- trigonal Hf₅K₄O₁₂ [P3̄m1]: G0W0@r2SCAN (with r2SCAN's spin-orbit coupling added) calculated E_g^dir (G0W0+SOC) 5.39 eV, calculated G₀W₀+SOC gap difference E_g(direct) − E_g(fundamental) 0.00 eV
- triclinic Cu₃MgO₁₄V₄ [P1]: r2SCAN+U+rVV10 (remark: the magnetic order is undecided) magnetization M 0.0 μB/atom
- triclinic O₁₂TeW₃ [P1], temperature: 300: DFT (PBEsol) phonon contribution to the thermal conductivity along c at 300 K (Peierls–Boltzmann equation, GGA-PBEsol) 8.53 W/(m·K)
- orthorhombic CrPt₅ [Cmmm]: r2SCAN+rVV10 magnetization M 0.0 μB/atom
- orthorhombic Cs₂GaLi₃O₄ [Ibam]: r2SCAN meta-GGA static relative permittivity 12
- RhAuSn2 [P-3m1]: r2SCAN, from the Fermi surface mean plasma energy ħω_p 6.91 eV
- tetragonal AlGeLa [I4₁md]: r2SCAN meta-GGA volume 24 Å³ per atom [expt.: volume 23.23 Å³/atom (diffraction)]
- CsCl-type AlRh: phonons alone in r2SCAN, at 300 K conduction-electron mean free path at 300 K calculated with r2SCAN plus any correction for spin-orbit interaction 58.9 nm, ρ_ph(300 K) from r2SCAN with any SOC correction 4.22 μΩ-cm
- monoclinic Ni₃PtSi₄ [P2₁/m]: r2SCAN meta-GGA λ⟨ω²⟩ 195 meV², logarithmic moment ω_log of the Eliashberg spectral function at the r2SCAN level 20.3 meV
- Na2Ga2GeS6 [Fdd2]: r2SCAN+rVV10 magnetization M 0.0 μB/atom
- hexagonal Ag₃Hg [P6₃/mmc]: r2SCAN meta-GGA r2SCAN product λ⟨ω²⟩ of EPC constant and mean square phonon frequency 28 meV², logarithmic moment ω_log of the Eliashberg spectral function at the r2SCAN level 8.5 meV
- orthorhombic MgSiN2 [Pna21]: r2SCAN meta-GGA crystal density 3.15 g/cm3, formation energy ΔE_cp relative to the most competing phases -215 meV/atom, energy of cohesion 5.36 eV per atom [expt.: density 3.12 g/cm³ (X-ray density, X-ray powder diffraction)]
- Sc5Tc2C7 [Cmmm]: linear response in r2SCAN electron-phonon interaction constant λ 0.22
- CdSn2Sb2 [R-3m]: r2SCAN+rVV10 volume 28 Å³ per atom
- orthorhombic Sb₂SrZn [Pnma], (301) surface: r2SCAN+rVV10 γ_surf 0.6 J m⁻²
- rhombohedral Ge₅Mn₁₂ [R32], (101̄4) surface: r2SCAN meta-GGA γ_surf 1.4 J m⁻²